HSE06 run on Pb2HgZnS4 (space group P3m1), on the lattice of Cd2HgZnS4 (remark: without LO-TO splitting) finished: maximum zone-center phonon frequency (no LO-TO splitting) = 363 1/cm
MACE-MPA-0 (machine-learned potential) run on MgMnCr₄Se₈ (space group F4̄3m) finished: ΔEf = -0.63 eV/atom
optB88-vdW run on Ir₂Ag (space group I4/mmm) finished: average DOS within approximately ±0.2 eV of the Fermi level = 0.921 states/eV per atom, avg. Fermi velocity vF = 3.511 10⁵ m/s
vdW-DF2 run on Cu₂HgGeS₂Te₂ (space group C2) (remark: without LO-TO splitting) finished: maximum zone-center phonon frequency (no LO-TO splitting) = 263 1/cm
SCAN run on CGe₅Si₂ (space group P3m1) (remark: doubtful: it includes the strain energy of another functional's geometry) finished: ΔEf = 0.34 eV/atom
HISS run on Co₂AlSi (space group Fm3̄m) (remark: without LO-TO splitting) finished: maximum zone-center phonon frequency (no LO-TO splitting) = 381 1/cm
RS-DDH run on H (space group Pa3̄), at p = 3 GPa finished: computed electronic band gap = 12.88 eV [experiment: H2 (solid, P63/mmc): optical gap = 10.9 eV (electronic excitation threshold at zero pressure)]
PBEsol run on MgHgO₂ (space group R3̄m) finished: single-crystal elastic constant C13 = 57.33 GPa, single-crystal elastic constant C33 = 411.5 GPa, single-crystal elastic constant C44 = 5.23 GPa, Poisson's ratio from the Hill-averaged bulk and shear moduli = 0.370
HSE06 run on CaLuZn (space group I4mm) finished: cell volume per atom = 27.7 A^3/atom
PBEsol run on BaCuAs₂ (space group Cmcm) (remark: without LO-TO splitting) finished: maximum zone-center phonon frequency (no LO-TO splitting) = 201 1/cm
r2SCAN run on Ni₂CuIn (space group P4/mmm) finished: length of lattice vector a = 3.818 angstrom, unit-cell edge length c = 3.541 angstrom, mass density = 9.513 g/cm3, mean nearest-neighbour (NN) spacing = 2.604 angstrom, average distance d_avg from Ni to the 12 nearest atoms = 2.636 angstrom
MN15-L run on InBAl₃N₅ (space group R3m) finished: computed minimum direct band gap = 1.423 eV
DD-PBE0 run on BaAl₂O₄ (space group P6₃22) finished: computed electronic band gap = 7.27 eV [experiment: BaAl2O4 (P63): band gap = 5.8 eV (approximate)]
HSE06 run on IrPtAl2 (space group Cmmm) finished: cell volume per atom = 13.9 A^3/atom
PBEsol run on Nb₅Cr (space group Cmmm), (010)-plane biaxial strain: -2.4% finished: average DOS within approximately ±0.2 eV of the Fermi level = 1.282 states/eV per atom, E(ε) − E(0) = 8.085 meV/atom, avg. in-plane stress (+ = tension) = -3.524 GPa
rVV10 run on SnSe₂ (space group R3̄m), at p = 4.5 GPa finished: lowest q = 0 optical phonon frequency ν_opt (minus sign if imaginary) = 102.3 1/cm
MS0 run on NiO (space group R3̄m) finished: total magnetic moment per atom = 0.00 μ_B/atom
SCAN0 run on MgIn₂SnO₆ (space group R3) finished: computed electronic band gap = 4.53 eV
PBEsol run on ZrTiNb₂N₄ (space group Pmm2) finished: Debye temperature derived from elastic moduli = 716.2 K
HSE06 run on ZrPtGe (space group P6₃mc) (remark: doubtful: it includes the strain energy of another functional's geometry) finished: ΔEf = -1.14 eV/atom
RPA@r²SCAN run on Hf4AsPTe4 (space group C2/m) finished: E_mix (ref. Hf₂PTe₂ and Hf₂AsTe₂, both R3̄m) = -1.354 meV/atom
HSE06 run on Ba₂MnH₇ (space group Cm) finished: ΔEf = -0.32 eV/atom
SevenNet-0 (machine-learned potential) run on FePtCoNi₅ (space group P4/mmm) finished: cell volume per atom = 11.6 A^3/atom
PBEsol+D3(BJ) run on MgHgS₂ (space group Pmc2₁) finished: hole effective mass (harmonic mean over directions) = 0.428 m0
HSE06 run on BaCa₃Sn₂Bi₂ (space group Fmmm) finished: computed electronic band gap = 0.00 eV
HSE03 run on V₃Al (space group P4/mmm) finished: average DOS within approximately ±0.4 eV of the Fermi level = 0.596 states/eV per atom
PBEsol run on In₆P₃As₂Sb (space group P4̄m2) (remark: without LO-TO splitting) finished: maximum zone-center phonon frequency (no LO-TO splitting) = 306 1/cm
PBEsol run on K₄GaBr₅ (space group I4), (001)-plane biaxial strain: +1% (remark: without LO-TO splitting) finished: maximum zone-center phonon frequency (no LO-TO splitting) = 127 1/cm
PBEsol run on CaSr₄ (space group R3̄m) (remark: doubtful) finished: phonon contribution to the basal-plane electrical resistivity at room temperature = 38.34 uOhm cm, phonon-limited electrical resistivity ρc at room temperature = 36.23 uOhm cm, electron-phonon coupling constant λ = 0.193, conduction-electron mean free path at room temperature = 14.08 nm
HSE06 run on Ti4S3Se3Te2 (space group P3m1) finished: computed electronic band gap = 0.00 eV
r²SCAN+D3(BJ) run on cinnabar (HgS) (space group P3₂21), under +2.25% shear between [0001] and [11̄00] (remark: without LO-TO splitting) finished: maximum zone-center phonon frequency (no LO-TO splitting) = 346 1/cm [experiment: unstrained HgS (P3121): highest zone-centre phonon = 342 cm⁻¹ (Raman and infrared spectroscopy)]
BEEF-vdW run on HfWGeSi₃ (space group P4mm) finished: ΔEf = -0.22 eV/atom